Computed values

When CdGdPtGe2 (space group F222) is calculated with DFT-HSE06, the mean density of states in a window of roughly ±0.4 eV centred on E_F is 0.193 states/eV per atom, the spin polarisation near the Fermi level is -4.05 % and the largest local magnetic moment (spin contribution) is 7.144 μB.
We ran PBEsol+SOC on spinel MgV2O4 (space group Fd-3m) (uniaxially strained by +1.6% along [001]) (remark: not the ground state) and found that its mean density of states in a window of roughly ±0.4 eV centred on E_F is 0.644 states/eV per atom, its largest local magnetic moment (spin contribution) is 1.748 μB and its maximum absolute site-resolved orbital moment m_orb is 0.038 μB. In experiments on MgV2O4 (Fd-3m), the ordered moment is 0.47 μB (for V, the component along c, at a low temperature, by neutron diffraction, on a single crystal).
When BaMgZnGa2 (space group F222) is calculated with WC, the mean density of states in a window of roughly ±0.4 eV centred on E_F is 0.503 states/eV per atom.
When HfNb2Ni6Ga3 (space group Immm) is calculated with BEEF-vdW, the mean density of states in a window of roughly ±0.4 eV centred on E_F is 0.700 states/eV per atom.
When AlNi3Pt4 (space group I4/mmm) is calculated with DFT-HSE06, the mean density of states in a window of roughly ±0.4 eV centred on E_F is 0.310 states/eV per atom, the spin polarisation near the Fermi level is -38.14 %, the maximum zone-centre vibrational frequency of the computational cell is 271.7 1/cm and the largest local magnetic moment (spin contribution) is 1.288 μB.
We ran r2SCAN+D3(BJ)-ATM+SOC on ZrTaSn2S8 (space group C2/m) and found that its mean density of states in a window of roughly ±0.4 eV centred on E_F is 0.250 states/eV per atom.
We ran r2SCAN+D3(BJ) on Nb4Pt (space group Fmmm) and found that its mean density of states in a window of roughly ±0.4 eV centred on E_F is 0.966 states/eV per atom.
We ran DFT (LDA) on Ta2CSe2 (space group C2/m) and found that its mean density of states in a window of roughly ±0.4 eV centred on E_F is 0.214 states/eV per atom.
When CoRh3O8 (space group R-3m) is calculated with DFT (LDA), the mean density of states in a window of roughly ±0.4 eV centred on E_F is 0.870 states/eV per atom, the spin polarisation near the Fermi level is -7.18 % and the largest local magnetic moment (spin contribution) is 0.426 μB.
When WS3 (space group Pmma) is calculated with DFT-PBEsol (remark: doubtful), the mean density of states in a window of roughly ±0.4 eV centred on E_F is 0.287 states/eV per atom.
When Mn3SnAs (space group P-4m2) is calculated with DFT-PBEsol, the mean density of states in a window of roughly ±0.4 eV centred on E_F is 0.703 states/eV per atom, the maximum zone-centre vibrational frequency of the computational cell is 318.3 1/cm and the largest local magnetic moment (spin contribution) is 3.406 μB.
When BaPbMo2O6 (space group Fm-3m) is calculated with DFT-PBEsol, the mean density of states in a window of roughly ±0.4 eV centred on E_F is 0.388 states/eV per atom, the G_Hill is 78.53 GPa, the Hill Young's modulus E_H is 208.7 GPa, the maximum zone-centre vibrational frequency of the computational cell is 659.6 1/cm, the Poisson's ratio (Voigt–Reuss–Hill average) is 0.328 and the v_L (polycrystal) is 6.102 km/s.
We ran DFT-r2SCAN on RuRh5 (space group P2/m) and found that its mean density of states in a window of roughly ±0.4 eV centred on E_F is 1.176 states/eV per atom.
When Mn2AuC (space group C2/m) is calculated with DFT-r2SCAN, the mean density of states in a window of roughly ±0.4 eV centred on E_F is 0.382 states/eV per atom, the spin polarisation near the Fermi level is -45.81 % and the largest local magnetic moment (spin contribution) is 2.833 μB.
We ran HISS on NiSe (space group Fm-3m) (remark: doubtful: a missing or small moment may come from starting with too little spin, or none) and found that its mean density of states in a window of roughly ±0.4 eV centred on E_F is 0.484 states/eV per atom and its maximum zone-centre vibrational frequency of the computational cell is 219.4 1/cm.
We ran AM05 on SrSi2 (space group P63/mmc) and found that its mean density of states in a window of roughly ±0.4 eV centred on E_F is 0.303 states/eV per atom.
We ran DFT-HSE06 on Ta6TiVCo4 (space group Amm2) and found that its mean density of states in a window of roughly ±0.4 eV centred on E_F is 0.657 states/eV per atom and its maximum zone-centre vibrational frequency of the computational cell is 330.2 1/cm.
When FeC2 (space group Immm) is calculated with v2-sregTM, the mean density of states in a window of roughly ±0.4 eV centred on E_F is 0.158 states/eV per atom.
We ran DFT-r2SCAN on Ba4PtP (space group P2/m) and found that its mean density of states in a window of roughly ±0.4 eV centred on E_F is 0.652 states/eV per atom.
When ZrTi3Ag2Cu2 (space group I4mm) is calculated with DFT-r2SCAN, the mean density of states in a window of roughly ±0.4 eV centred on E_F is 0.577 states/eV per atom, the maximum zone-centre vibrational frequency of the computational cell is 285.2 1/cm and the ΔH_mix relative to Ti2AgCu (P4mm) and Zr2AgCu (P4mm) is 18.82 meV/atom.
We ran rVV10 on STe2 (space group Fmmm) (remark: doubtful) and found that its mean density of states in a window of roughly ±0.4 eV centred on E_F is 0.530 states/eV per atom.
We ran r2SCAN+rVV10 on MgCo6P4 (space group P-6m2) and found that its mean density of states in a window of roughly ±0.4 eV centred on E_F is 0.541 states/eV per atom.
When NaAg5Po2F2 (space group I4/mmm) is calculated with DFT (LDA), the mean density of states in a window of roughly ±0.4 eV centred on E_F is 0.182 states/eV per atom.
We ran vdW-DF-cx on LaSc2Ga3 (space group P4/mmm) and found that its mean density of states in a window of roughly ±0.4 eV centred on E_F is 0.619 states/eV per atom.
When Pt4Si3Ge5 (space group P-43m) is calculated with DFT-PBEsol, the mean density of states in a window of roughly ±0.4 eV centred on E_F is 0.368 states/eV per atom and the maximum zone-centre vibrational frequency of the computational cell is 307.7 1/cm.
When TaTiCo4Al4 (space group Cmmm) is calculated with DFT-HSE06, the mean density of states in a window of roughly ±0.4 eV centred on E_F is 0.342 states/eV per atom, the spin polarisation near the Fermi level is -13.97 %, the largest local magnetic moment (spin contribution) is 1.850 μB and the ΔH_mix relative to TiCo2Al2 (I4/mmm) and TaCo2Al2 (I4/mmm) is -4.986 meV/atom.
We ran AM05 on Mg2SnPb3As4 (space group Pm) and found that its mean density of states in a window of roughly ±0.4 eV centred on E_F is 0.262 states/eV per atom.
We ran DFT-PBEsol on Pt8PdAu3 (space group C2/m) and found that its mean density of states in a window of roughly ±0.4 eV centred on E_F is 1.221 states/eV per atom, its G_Hill is 56.21 GPa, its Hill Young's modulus E_H is 156.7 GPa, its maximum zone-centre vibrational frequency of the computational cell is 196.8 1/cm, its ΔH_mix relative to Pt2Pd (I4/mmm) and Pt2Au (I4/mmm) is -1.819 meV/atom and its Poisson's ratio (Voigt–Reuss–Hill average) is 0.394.
We ran HSE12s on InAuCu2Sn8 (space group I4/mmm) and found that its mean density of states in a window of roughly ±0.4 eV centred on E_F is 0.382 states/eV per atom.
We ran SCAN on L10 ZnPt and found that its mean density of states in a window of roughly ±0.4 eV centred on E_F is 0.208 states/eV per atom.
When In5AlN3P3 (space group P3m1) (+3.6% shear strain between [0001] and [1-100]) is calculated with r2SCAN+SOC, the mean density of states in a window of roughly ±0.4 eV centred on E_F is 0.053 states/eV per atom, the strain energy per atom is 2.559 meV/atom and the shearing stress (τ) is 1.171 GPa.
When θ-MnN (space group I4/mmm) (+0.8% biaxial strain in the (001) plane) is calculated with SCAN, the mean density of states in a window of roughly ±0.4 eV centred on E_F is 0.301 states/eV per atom and the largest local magnetic moment (spin contribution) is 3.608 μB. Experiment gives unstrained MnN (θ, tetragonally distorted rocksalt, I4/mmm) an ordered moment of 3.3 μB (for Mn, 298 K, neutron powder diffraction).